Cs2NiCl5 (I4mm, tetragonal) was studied in hybrid DFT (HSE06), where its mean atomic volume equals 34.6 Å³/atom.
Within MS0, Li5AlS4 (P2_1/m, monoclinic) is found to have a theoretical widest DOS gap near the Fermi level EF of 4.451 eV and a theoretical energy gap between occupied and unoccupied states of 4.451 eV.
TlMnSbI6 (P312, trigonal) was studied in SevenNet-0 (machine-learned potential), where its mean atomic volume equals 44.1 Å³/atom.
A fluorine-for-oxygen substitution (F_O) (next to 2 Cu) in LuCuO3 (Pnma, orthorhombic) (1 in 24) was studied in DFT (r2SCAN), where its a-axis lattice constant equals 6.037 Å, its b-axis length equals 6.975 Å, its lattice parameter c equals 5.139 Å, its average of the 2 shortest interatomic distances from the doping site equals 1.997 Å and its ΔV/V (per-atom volumes) equals 0.076 %.
Within r2SCAN50, Ca5Bi2O2 (P4/mmm, tetragonal) is found to have a theoretical bandgap energy of 3.66 eV.
The (100) surface plane of CaSc2Pd2 (P4/mbm, tetragonal) (3.9 Å film) was studied in HISS (remark: doubtful: it includes the strain energy of another functional's geometry), where its surface energy per unit area equals 1.19 J/m².
A neutral sulfur monovacancy (V_S) in Ga3S4 (I4_1/amd, tetragonal) (28-atom cell, S-rich) was studied in BEEF-vdW (remark: doubtful: it includes the strain energy of another functional's geometry), where its E_f equals 0.88 eV.
ordered Sc4As0.5P0.5Bi3 (Immm, orthorhombic) was studied in DFT (r2SCAN), where its mean atomic volume equals 25.2 Å³/atom.
Within DFT (LDA), the (100) surface plane of Rb2AgAuH6 (I4/mmm, tetragonal) (8.7 Å film) is found to have a CBM depth below vacuum of 2.34 eV.
The (100) surface plane of HfWS4 (P2_1, monoclinic) (11.3 Å film) was studied in DFT (r2SCAN), where its CBM depth below vacuum equals 4.94 eV.
Within PET-OMat-S (machine-learned potential), Co2FeGe (Pm-3m, cubic) is found to have a formation energy per atom of -0.10 eV/atom. Measurements on Co2FeGe (Fm-3m) find a formation enthalpy of -46 kJ/mol, or -0.12 eV per atom (give or take 0.022, at 298 K, by direct synthesis calorimetry).
Within hybrid DFT (HSE06), BeZnS2 (Cm, monoclinic) is found to have a mean atomic volume of 17.1 Å³/atom.